formula & space group & system & experiment & functional & shear modulus [GPa] & Young's modulus [GPa] \\
\hline
Cs2PtKr & Fm-3m & - & - & r²SCAN+rVV10 & 9 & 24 \\
C15 TaV2 & Fd-3m & - & shear modulus 47.8 GPa (10 K, resonant ultrasound spectroscopy); TaV2 (alloy, Im-3m): Young's modulus 143.8 GPa (295 K, resonant ultrasound spectroscopy) & DFT (r2SCAN) & 32 & 91 \\
LiTiIn2 & P4/mmm & - & - & DFT (r2SCAN) & 38 & 95 \\
hexagonal TlNi$_{2}$SbTe$_{2}$ & P6$_{3}$/mmc & - & - & DFT (r2SCAN) & 28 & 72 \\
rhombohedral AlPO$_{3}$ & R$\bar{3}$ & - & - & r²SCAN+rVV10 & 42 & 103 \\
tetragonal NaLiReAl & P4/nmm & no spin & - & DFT (r2SCAN) & 26 & 64 \\
Ca2Pt2Ge & C2/c & - & - & DFT (r2SCAN) & 38 & 99 \\
trigonal HgTlSi$_{7}$As & P3m1 & - & - & r²SCAN+rVV10 & 25 & 64 \\
tetragonal Ce$_{2}$RhIn$_{8}$ & P4/mmm & - & - & DFT (PBE) & 37.8 & 94 \\
Eu4BiSbO & I4mm & - & - & r²SCAN+rVV10 & 27.4 & 69 \\
orthorhombic BiFeO$_{3}$ & Pcca & - & - & r²SCAN+U & 32.8 & 87 \\
monoclinic B$_{3}$P$_{3}$N$_{8}$ & Pm & - & - & DFT (r2SCAN) & 169 & 415 \\
calcite-type InBO3 & R-3c & - & - & DFT (r2SCAN) & 77 & 201 \\
HfCu2Zn & Fm-3m & - & - & DFT (r2SCAN) & 51 & 136 \\
LiLuSn & P63mc & - & - & DFT (r2SCAN) & 49.7 & 117 \\
CdPoO3 & R-3 & - & - & r²SCAN+rVV10 & 33 & 87 \\